Simulation summary

monoclinic As₂Te₃, +2% (001) biaxial strain by HSE06+D3 => computed band gap 0.69 eV; vs measured: unstrained As2Te3 (C2/m): band gap = 1.0 eV (298 K)
fcc Pt, +1% (110) biaxial strain by r²SCAN+SOC => volume 15.4 Å³/atom; vs measured: unstrained Pt (Fm-3m): volume = 15.09 Å³/atom (diffraction)
indium cobalt nickel antimonide In₂CoNiSb₂ (R3m, no. 160), -0.5% (101̄0) biaxial strain by PET-OMat-S (machine-learned potential) => lowest optical phonon at the zone centre (negative if imaginary) 74.87 cm⁻¹
rubidium potassium technetium oxide Rb₂KTcO₄ (I4̄, no. 82), at 2.5 gigapascals by PBEsol (remark: without LO-TO splitting) => highest zone-center phonon frequency 809 cm-1
TaPtIn intermetallic (F4̄3m, no. 216) by HLE17 => mean electron effective mass 0.09 m_e
Pt5NiSi3 (Amm2) by PET-OMat-S (machine-learned potential) => shear modulus (Hill average) 39.60 GPa, Young's modulus (Hill average) 111.2 GPa, Poisson's ratio (Hill average) 0.404, longitudinal speed of sound in a polycrystal 4.119 km/s, transverse speed of sound in a polycrystal 1.656 km/s, elastic Debye temperature 230.1 K
Nb2CSb MAX phase (P63/mmc) by OFR2 => volume 15.7 Å³/atom
Zr₃FeZn₂ intermetallic (P4/mmm, no. 123) by r²SCAN+rVV10 => volume 17.6 Å³/atom
H₂ILi (Pmmn, no. 59) by r²SCAN+D3(BJ) (remark: without LO-TO splitting) => highest zone-center phonon frequency 4396 cm-1
HgLi₂S₃SiTe (Cm, no. 8) by HSE06 => lowest optical phonon at the zone centre (negative if imaginary) 35.45 cm⁻¹
rhenium nitride Re₂N (P6₃/mmc, no. 194) by HSE06 => density of states within about 0.2 eV of the Fermi level 0.252 states/eV per atom
scandium potassium telluride ScKTe₂ (P3̄m1, no. 164), lattice parameters set to ScAgTe₂ values by PBEsol => lowest optical phonon at the zone centre (negative if imaginary) 129.8 cm⁻¹